{"formula": "Hf₂ZrSiO₈", "sg": "P4̄m2, No. 115", "case": "external pressure of 1.5 GPa", "xc": "GGA-PBE", "lattice constant a [Å]": 3.491, "cell length c [Å]": 10.66, "ρ [g/cm^3]": 7.721, "mean nearest-neighbour distance [Å]": 1.988, "average distance from the Si site to its 4 nearest neighbors [Å]": 1.916}
{"formula": "Hg₃B₂Ge₃C₂", "sg": "P6̄m2, No. 187", "xc": "GGA-PBE", "lattice constant a [Å]": 3.589, "cell length c [Å]": 16.00, "ρ [g/cm^3]": 8.048, "mean nearest-neighbour distance [Å]": 2.251}
{"formula": "Ge₂Sb₂STe₄", "sg": "Cm, No. 8", "xc": "GGA-PBE", "lattice constant a [Å]": 13.38, "cell parameter along the b axis [Å]": 6.049, "cell length c [Å]": 9.573, "ρ [g/cm^3]": 5.553, "mean nearest-neighbour distance [Å]": 2.758, "angle β between the conventional lattice vectors a and c [degrees]": 134.0}
{"formula": "Ti2Ni21C6", "sg": "Fm-3m", "xc": "GGA-PBE", "lattice constant a [Å]": 10.38}
{"formula": "GdPd", "sg": "Cmcm, No. 63", "case": "-1% strain applied along the [010] axis", "xc": "GGA-PBEsol", "lattice constant a [Å]": 3.740, "cell parameter along the b axis [Å]": 10.41, "cell length c [Å]": 4.521, "ρ [g/cm^3]": 9.949, "mean nearest-neighbour distance [Å]": 2.879, "shortest Gd nearest-neighbour distance [Å]": 2.884, "experiment": "GdPd (Cmcm): a = 3.736, b = 10.55, c = 4.548 Å (diffraction, on the paper's own axes)"}
{"formula": "CdZn2Se3", "sg": "P3m1", "case": "P3m1 order with 33% unlike pairs", "xc": "r²SCAN", "lattice constant a [Å]": 4.097, "cell length c [Å]": 20.39, "ρ [g/cm^3]": 5.381, "mean nearest-neighbour distance [Å]": 2.484}
{"formula": "ordered Mg₀.₅Cd₀.₂₅Zn₀.₂₅O", "sg": "P4mm, No. 99", "case": "-0.8% strain applied along the [110] axis", "xc": "GGA-PBEsol", "lattice constant a [Å]": 3.098, "cell length c [Å]": 8.816, "ρ [g/cm^3]": 5.701, "mean nearest-neighbour distance [Å]": 2.092, "shortest O nearest-neighbour distance [Å]": 2.030, "maximum first-shell bond length around oxygen [Å]": 2.444}
{"formula": "ordered Ge₀.₅Si₀.₅O₂", "sg": "I4̄, No. 82", "case": "+2.25% (001) biaxial strain", "xc": "GGA-PBE", "lattice constant a [Å]": 5.161, "cell length c [Å]": 7.394, "ρ [g/cm^3]": 2.778, "mean nearest-neighbour distance [Å]": 1.657, "shortest Ge nearest-neighbour distance [Å]": 1.756, "maximum first-shell bond length around germanium [Å]": 1.756}
{"formula": "ordered Cd₀.₅Zn₀.₅Te", "sg": "P4̄m2, No. 115", "xc": "GGA-PBEsol", "lattice constant a [Å]": 4.425, "cell length c [Å]": 6.314, "ρ [g/cm^3]": 5.814, "mean nearest-neighbour distance [Å]": 2.683, "shortest Cd nearest-neighbour distance [Å]": 2.793, "maximum first-shell bond length around cadmium [Å]": 2.793}
{"formula": "C54 TiSi₂", "sg": "Fddd, No. 70", "case": "-2% strain applied along the [001] axis", "xc": "GGA-PBE", "lattice constant a [Å]": 4.831, "cell parameter along the b axis [Å]": 8.276, "cell length c [Å]": 8.386, "ρ [g/cm^3]": 4.122, "mean nearest-neighbour distance [Å]": 2.510, "shortest Si nearest-neighbour distance [Å]": 2.503, "experiment": "TiSi2 (Fddd): a = 4.8, b = 8.27, c = 8.55 Å (quoted from Rosenkranz and Frommeyer, on the paper's own axes); unstrained TiSi2 (orthorhombic, Fddd): density = 4.02 g/cm³ (293 K)"}
{"formula": "CuGaO₂", "sg": "P3m1, No. 156", "case": "-1% (0001) biaxial strain", "xc": "PBE+D3(BJ)", "lattice constant a [Å]": 3.180, "cell length c [Å]": 16.16, "ρ [g/cm^3]": 5.820, "mean nearest-neighbour distance [Å]": 1.913, "shortest Cu nearest-neighbour distance [Å]": 1.843, "maximum first-shell bond length around copper [Å]": 2.074, "experiment": "unstrained CuGaO2 (R-3m): density = 6.034 g/cm³ (X-ray)"}
{"formula": "ScInAlN₃", "sg": "Imm2, No. 44", "xc": "GGA-PBEsol", "lattice constant a [Å]": 3.101, "cell parameter along the b axis [Å]": 4.470, "cell length c [Å]": 9.302, "ρ [g/cm^3]": 5.893, "mean nearest-neighbour distance [Å]": 2.126, "shortest Sc nearest-neighbour distance [Å]": 2.141}
{"formula": "In₃N₂As", "sg": "Imm2, No. 44", "case": "+1% (001) biaxial strain", "xc": "GGA-PBEsol", "lattice constant a [Å]": 3.771, "cell parameter along the b axis [Å]": 11.48, "cell length c [Å]": 5.278, "ρ [g/cm^3]": 6.503, "mean nearest-neighbour distance [Å]": 2.243, "shortest As nearest-neighbour distance [Å]": 2.580}
{"formula": "PbSi₃Ge₄", "sg": "P3m1, No. 156", "case": "-1.5% (0001) biaxial strain", "xc": "GGA-PBEsol", "lattice constant a [Å]": 3.951, "cell length c [Å]": 27.12, "ρ [g/cm^3]": 5.271, "mean nearest-neighbour distance [Å]": 2.427, "shortest Ge nearest-neighbour distance [Å]": 2.386, "maximum first-shell bond length around germanium [Å]": 2.724}
{"formula": "KHF2", "sg": "I4/mcm", "xc": "DFT-LDA", "lattice constant a [Å]": 5.462, "cell length c [Å]": 6.507, "ρ [g/cm^3]": 2.672, "mean nearest-neighbour distance [Å]": 1.519, "shortest F nearest-neighbour distance [Å]": 1.143, "maximum first-shell bond length around fluorine [Å]": 1.143, "experiment": "a = 5.67, c = 6.81 Å (tetragonal), density = 2.37 g/cm³ (α, relative density)"}
{"formula": "ordered Si₀.₅Sn₀.₂₅Ge₀.₂₅", "sg": "P31m, No. 157", "case": "-1% (0001) biaxial strain", "xc": "GGA-PBEsol", "lattice constant a [Å]": 6.960, "cell length c [Å]": 6.724, "ρ [g/cm^3]": 4.372, "mean nearest-neighbour distance [Å]": 2.419, "shortest Ge nearest-neighbour distance [Å]": 2.363, "maximum first-shell bond length around germanium [Å]": 2.644}
{"formula": "cobalt pentlandite (Co₉S₈)", "xc": "r²SCAN", "lattice constant a [Å]": 9.716, "ρ [g/cm^3]": 5.699, "mean nearest-neighbour distance [Å]": 2.127, "shortest Co nearest-neighbour distance [Å]": 2.079, "maximum first-shell bond length around cobalt [Å]": 2.457, "experiment": "a = 9.973 Å (cobalt pentlandite, natural mineral, some Fe and Ni replacing Co), density = 5.34 g/cm³ (pentlandite, X-ray cell)"}
{"formula": "T1-phase NaNbO3", "sg": "Cmcm", "case": "-1.5% biaxial strain in the (001) plane", "xc": "GGA-PBEsol", "lattice constant a [Å]": 7.605, "cell parameter along the b axis [Å]": 7.689, "cell length c [Å]": 7.869, "ρ [g/cm^3]": 4.732, "mean nearest-neighbour distance [Å]": 2.057, "shortest Nb nearest-neighbour distance [Å]": 1.964, "experiment": "unstrained NaNbO3 (orthorhombic, Pbcm): density = 4.55 g/cm³"}
{"formula": "Sr6GaN5", "sg": "P63/mcm", "case": "+2% biaxial strain in the (0001) plane", "xc": "GGA-PBEsol", "lattice constant a [Å]": 6.763, "cell length c [Å]": 12.79, "ρ [g/cm^3]": 4.361, "mean nearest-neighbour distance [Å]": 2.361, "shortest Sr nearest-neighbour distance [Å]": 2.589, "maximum first-shell bond length around strontium [Å]": 2.637, "experiment": "unstrained Sr6GaN5 (P63/mcm): a = 6.667, c = 13 Å (173 K, diffraction)"}
{"formula": "Ru2Cr4O11", "sg": "C2/m", "xc": "PBE+U", "lattice constant a [Å]": 14.06, "cell parameter along the b axis [Å]": 3.737, "cell length c [Å]": 8.718, "angle β between the conventional lattice vectors a and c [degrees]": 125.4}
{"formula": "ordered Sn₀.₂₅Si₁.₂₅Ge₀.₅C", "sg": "P3m1, No. 156", "xc": "GGA-PBE", "lattice constant a [Å]": 3.419, "cell length c [Å]": 17.36, "ρ [g/cm^3]": 4.274, "mean nearest-neighbour distance [Å]": 1.992, "shortest Ge nearest-neighbour distance [Å]": 2.274, "maximum first-shell bond length around germanium [Å]": 2.395}
{"formula": "Fe₂Co", "sg": "Fmmm, No. 69", "xc": "GGA-PBEsol", "lattice constant a [Å]": 2.789, "cell parameter along the b axis [Å]": 3.967, "cell length c [Å]": 11.87, "ρ [g/cm^3]": 8.627, "mean nearest-neighbour distance [Å]": 2.413, "shortest Co nearest-neighbour distance [Å]": 2.413}
{"formula": "Y₂PCl₃", "sg": "P4/mmm, No. 123", "xc": "GGA-PBEsol", "lattice constant a [Å]": 5.471, "cell length c [Å]": 5.231, "ρ [g/cm^3]": 3.342, "mean nearest-neighbour distance [Å]": 2.655, "shortest Y nearest-neighbour distance [Å]": 2.615, "maximum first-shell bond length around yttrium [Å]": 2.736}
{"formula": "GeScInSe₄", "sg": "I4̄m2, No. 119", "xc": "GGA-PBEsol", "lattice constant a [Å]": 5.473, "cell length c [Å]": 10.94, "ρ [g/cm^3]": 5.555, "mean nearest-neighbour distance [Å]": 2.694, "shortest Sc nearest-neighbour distance [Å]": 2.684, "maximum first-shell bond length around scandium [Å]": 2.737}